Calculated properties

Compound  Symmetry  System  observed  Functional  Result
LaCoO3  Imma, #74  ISPIN = 1  LaCoO3 (rhombohedral distorted perovskite, R-3c): band gap = 0.6 eV  DFT-r2SCAN  calculated minimum direct band gap 0.52 eV
1T-HfSe2  -  -  smallest direct gap = 2.02 eV (1T, reflectivity)  DFT-HSE06  calculated minimum direct band gap 2.26 eV
ThI3Cl  P41, #76  -  -  DFT-HSE06  calculated minimum direct band gap 2.93 eV
Rb2CuRhBr6  Fm-3m, #225  -  -  HSEsol  calculated minimum direct band gap 1.43 eV; D_calc 5.08 g cm⁻³; E_compound − E_competing phases 69 meV/atom
Li3RuO3  P1, #1  -  -  DFT-HSE06  calculated minimum direct band gap 1.81 eV
RbCu2I3  Cmcm, #63  -  -  HSEsol  calculated minimum direct band gap 3.46 eV; D_calc 4.91 g cm⁻³; E_compound − E_competing phases 5 meV/atom
Al3BC  P63/mmc, #194  -  -  DFT-r2SCAN  calculated minimum direct band gap 1.96 eV
Li2WO4  I4/mmm, #139  -  -  DFT-HSE06  calculated minimum direct band gap 2.24 eV; D_calc 5.90 g cm⁻³
WICl  P-1  -  -  DFT-HSE06  calculated minimum direct band gap 2.72 eV
LaZnPO  P4/nmm, #129  -  band gap = 1.5 eV (approximate)  DFT-PBE  calculated minimum direct band gap 0.63 eV
rosiaite-type CaSb2O6  -  -  -  DFT-HSE06  calculated minimum direct band gap 5.25 eV; D_calc 5.23 g cm⁻³; E_compound − E_competing phases -98 meV/atom
MgZnS2  I-42d, #122  -  -  r²SCANh  calculated minimum direct band gap 4.02 eV; D_calc 3.03 g cm⁻³; E_compound − E_competing phases 26 meV/atom
BaPbTi2O6  P4mm, #99  -  -  DFT-HSE06  calculated minimum direct band gap 3.62 eV
Cs3AcF6  R3, #146  -  -  DFT-HSE06  calculated minimum direct band gap 7.43 eV
Cs2KAuO2  P42/mnm, #136  -  -  DFT-HSE06  calculated minimum direct band gap 2.82 eV
KCuSe  P21/c  -  -  r²SCAN+rVV10  calculated minimum direct band gap 0.50 eV